[PBEsol+D3] Au2Sr2PAs [P-6m2], under uniaxial strain of +2.4% in the [11-20] direction, other dimensions fixed: theoretical VBM–CBM gap = 0.0 eV
[PBEsol] HgCdTl4Si2S8 [P-42m]: formation energy per atom = -0.5 eV per atom
[r²SCANh] Ga3Al3S6TeSe2 [Cm], +1% equibiaxial strain in (001): theoretical min. direct gap = 1.748 eV
[rSCAN] Ge2SSe3, nanosheet (remark: doubtful): electron affinity χ = 5.9 eV
[PBE+U] CdPd7Gd6 [R-3]: lattice parameter a = 13.45 Å, c = 5.931 Å
[HSE06] Cu3PS4 [I-42m]: theoretical min. direct gap = 2.354 eV
[HSE06] Pb3STe2 [Immm], +3% equibiaxial strain in (010) (remark: doubtful): me* = 0.17 m0
[r2SCAN] NbIrSi [F-43m]: incompressibility = 217 GPa
[LCBOP (force field)] diamond (C): V/N = 6 Å^3/atom; vs experiment: volume = 5.67 Å³/atom (313 K, diffraction)
[PBEsol] Zn4Cd2MgTe7 [R3m]: me* = 0.08 m0
[r2SCAN] IrRuNb2O8 [Imm2], +1.5% equibiaxial strain in (001): distance from Nb to its farthest first-shell neighbor = 2.080 Å, (001) out-of-plane strain = -1.550 %
[PBEsol+SOC] Mg4FeHf [F-43m] (remark: not the ground state): density of states N(E) averaged over approximately EF ± 0.2 eV = 0.675 states/eV per atom, largest single-site spin moment (m_max) = 2.568 Bohr magnetons, largest absolute orbital contribution to an atom's magnetic moment = 0.137 Bohr magnetons
[r2SCAN] HfZr3SiC2 [Cmcm]: theoretical VBM–CBM gap = 0.0 eV
[r2SCAN] RbVBr3 [P63/mmc]: largest single-site spin moment (m_max) = 2.659 Bohr magnetons; vs experiment: ordered moment = 1.53 μB (for V, neutron diffraction)
[r2SCAN] Hg2Cd5Te7 [R3m], under biaxial strain of +3% in the (0001) plane, other dimensions fixed: strain energy = 16.52 meV per atom, average in-plane stress (tensile positive) = 2.457 GPa
[HSE06] MnS [P42/mnm], at 2.5 GPa: largest single-site spin moment (m_max) = 4.207 Bohr magnetons; vs experiment: MnS (α, Fm-3m) at ambient pressure: ordered moment = 5 μB (for Mn, low temperature, neutron diffraction)
[TASK] EuPd3B [Pm-3m]: net magnetization = 1.4 μB/atom
[PBEsol] GaZnMn2 [P4/mmm]: lattice parameter a = 3.792 Å, c = 3.541 Å, D_calc = 7.988 g cm⁻³, mean nearest-neighbour distance = 2.594 Å
[LDA] PdNi3Co4 [P-6m2]: net magnetization = 1.1 μB/atom
[r2SCAN] Pt2CoNiAl6 [Pm], +3% biaxial strain in the (001) plane: density of states N(E) averaged over approximately EF ± 0.2 eV = 0.306 states/eV per atom, strain energy = 23.27 meV per atom, average in-plane stress (tensile positive) = 8.147 GPa
[rev-vdW-DF2] Fe4STe3 [P4mm], under biaxial strain of +4.5% in the (001) plane, other dimensions fixed: strain energy = 34.88 meV per atom, average in-plane stress (tensile positive) = 5.703 GPa
[PBEsol] La2O2Te [I4/mmm]: D_calc = 6.725 g cm⁻³, mean nearest-neighbour distance = 2.599 Å, lattice parameter a = 4.082 Å, c = 12.96 Å, average La-site bond length (4 nearest neighbors) = 2.363 Å; vs experiment: a = 4.119, c = 13.085 Å (powder X-ray diffraction)
[HSE06] Ru8Mo [I4/mmm]: density of states N(E) averaged over approximately EF ± 0.2 eV = 0.837 states/eV per atom
[PBEsol] Al5N3As2 [C2]: G_VRH = 66.27 GPa, E_VRH = 169.8 GPa, Poisson's ratio (Voigt–Reuss–Hill average) = 0.281, Vickers hardness (empirical model) = 10.01 GPa, longitudinal wave velocity of the polycrystalline aggregate = 7.568 km s⁻¹
[r²SCAN+rVV10] FeIrLaB2 [I-4m2]: density of states N(E) averaged over approximately EF ± 0.2 eV = 0.377 states/eV per atom
[HSE06] Cd2Hg3Te5 [R-3m] (remark: doubtful: it includes the strain energy of another functional's geometry): formation energy per atom = -0.2 eV per atom
[r2SCAN] AgCu3Al3 [I4mm]: lattice parameter a = 3.162 Å, c = 19.20 Å, D_calc = 6.567 g cm⁻³, mean nearest-neighbour distance = 2.562 Å
[r2SCAN] AlZnSr6 [Fmmm]: lattice parameter a = 8.072 Å, b lattice parameter = 8.074 Å, c = 20.97 Å, D_calc = 3.005 g cm⁻³, mean nearest-neighbour distance = 3.571 Å
[LDA] NaScSe2 [P3m1]: theoretical VBM–CBM gap = 1.4 eV
[PET-OMat-S (machine-learned potential)] Ga2Ti5 [C2/m]: V/N = 16 Å^3/atom
[HSE06] AlInCoSe4 [I-4]: largest single-site spin moment (m_max) = 2.577 Bohr magnetons
[EAM (force field)] Al3NiCo4 [P4mm], [001], [100] shear strain component = +3.38%: strain energy = 5.792 meV per atom, stress in shear = 4.558 GPa